First-principles data

[r²SCAN+rVV10] LiSn2O3(OH)3 (Pmn21), (210) surface: γ_surf = 1.2 J m⁻²
[r²SCAN+U] triclinic Ba4Mn4VO28P7 (No. 1): shear modulus = 26 GPa, E = 68 GPa
[HSE06, of the electrons alone, at long wavelengths] trigonal Ta7Y3O22 (No. 150): real part of the refractive index = 2.050, birefringence δ = 0.007
[r²SCAN+rVV10] monoclinic Mo2WTe6 (No. 11): shear modulus = 18 GPa, E = 46 GPa
[r²SCAN+rVV10] tetragonal PbS2 (No. 140): cell volume per atom = 23 Å3/atom
[the study of adsorption in HSE06+D4 (starting from r²SCAN+rVV10's structures)] tetragonal BeZnTe2 (No. 115), (112) slab: HSE06-D4 adsorption energy of CO = -0.88 eV
[HSE06 hybrid DFT] BeB2O4 (I-4): enthalpy of formation = -2.6 eV per atom
[HSE06 hybrid DFT] MgAs2O6 (P42/mnm): theoretical minimum direct band gap = 2.86 eV, density = 5.36 g/cm³
[r2SCAN meta-GGA] Ga3AsS3 (Pmn21): enthalpy of formation = -0.7 eV per atom
[r2SCAN meta-GGA] rhombohedral Au2V2TiC2 (No. 166): theoretical VBM–CBM gap = 0.0 eV
[r2SCAN meta-GGA] GdPaO4 (R-3m): magnetic energy difference ΔE = E_other − E_FM (lowest-energy other order) = -1 meV per magnetic atom
[r2SCAN meta-GGA] tetragonal GaNi6Si (No. 123): enthalpy of formation = -0.4 eV per atom
[HSE06 hybrid DFT] triclinic AuNa23Si12O36 (No. 1): enthalpy of formation = -2.4 eV per atom
[r2SCAN meta-GGA] orthorhombic Sn5In2Ru8Ta3BaCs (No. 25) (remark: the magnetic order is undecided): net magnetic moment μ = 0.0 μB/atom
[r2SCAN meta-GGA] cubic SrN2O6 (No. 205): area-averaged γ of the equilibrium crystal shape (ECS) = 0.26 J m⁻², relative area of the most exposed facet family in the Wulff construction = 69 %, flatness of the equilibrium crystal habit = 1, equilibrium crystal shape (ECS) elongation = 1, sphericity Ψ of the equilibrium particle shape = 0.92, formation energy at a particle size of 5 nm = -1.143 eV per atom
[r2SCAN meta-GGA] hexagonal Hf3SiC2 (No. 194), (0001) slab: γ_surf = 2.5 J m⁻²
[r2SCAN meta-GGA] orthorhombic IrTaB3 (No. 63): B_0 = 329 GPa
[r²SCAN+U] orthorhombic NiSrO3 (No. 62): enthalpy of formation = -1.9 eV per atom
[r2SCAN meta-GGA] triclinic In7AgY8O24 (No. 2), (210) slab (remark: may be polar): γ_surf = 1.2 J m⁻²
[HSE06 hybrid DFT] KCaF3 (Pnma): theoretical minimum direct band gap = 8.99 eV; vs measured: band gap = 10.86 eV
[r2SCAN meta-GGA] tetragonal Sn4Y (No. 87), (121) slab: WF = 3.9 eV
[r2SCAN meta-GGA] Sb2TeSe5 (Cmcm), (130) surface (remark: on (130), O next to Sb, H to Se): H2O dissociation barrier starting from the gas-phase molecule at the r2SCAN level = 0.32 eV, E_TS for H2O dissociation in r2SCAN = 0.32 eV
[r²SCAN+rVV10] monoclinic ZrZnK2Se3S (No. 8): shear modulus = 23 GPa, E = 59 GPa
[HSE06 hybrid DFT] rhombohedral MoNdN3 (No. 161) (remark: 4f levels left out): theoretical minimum direct band gap = 2.32 eV
[r2SCAN meta-GGA] monoclinic ZrPtBa3Se2S4 (No. 9): enthalpy of formation = -1.9 eV per atom
[r2SCAN meta-GGA] LiZn2BO4 (I-42m): theoretical VBM–CBM gap = 3.5 eV
[r²SCAN+rVV10] orthorhombic Hf2CaSrO6 (No. 31): density = 7.37 g/cm³, atomisation energy per atom = 7.17 eV per atom
[r²SCAN+U] Ca7Mg2N6 (C2/m): net magnetic moment μ = 0.0 μB/atom
[r2SCAN meta-GGA] tetragonal CaO2 (No. 140): cell volume per atom = 11 Å3/atom
[HSE06 hybrid DFT] monoclinic Ba6Ti3O14 (No. 15): theoretical minimum direct band gap = 3.35 eV
[r²SCAN+U+rVV10] orthorhombic Nb2NiO6 (No. 60): cell volume per atom = 11 Å3/atom; vs measured: volume = 11.16 Å³/atom (diffraction)
[r2SCAN meta-GGA] tetragonal PtPd2Fe2 (No. 83): cell volume per atom = 14 Å3/atom